Measurements on KAsO3 (P21/c) at ambient pressure find a volume of 17.18 Å³/atom (100 K, diffraction). GGA-PBE gives KAsO3 [Fd-3m, No. 227] (P = 12 GPa) a volume of 12 Å³/atom.
r²SCAN predicts that In3P2As [Pmm2, No. 25] (under biaxial strain of -2% in the (001) plane) has a volume of 26 Å³/atom.
rigid-ion Morse (force field) gives Ba2ZrTiO6 [P4mm, No. 99] (under biaxial strain of -3.6% in the (001) plane) (remark: doubtful) a volume of 13 Å³/atom.
bond-order (force field) gives Cd6Se5Te [R3, No. 146] (under uniaxial strain of +1% in the [0001] direction) a volume of 29 Å³/atom.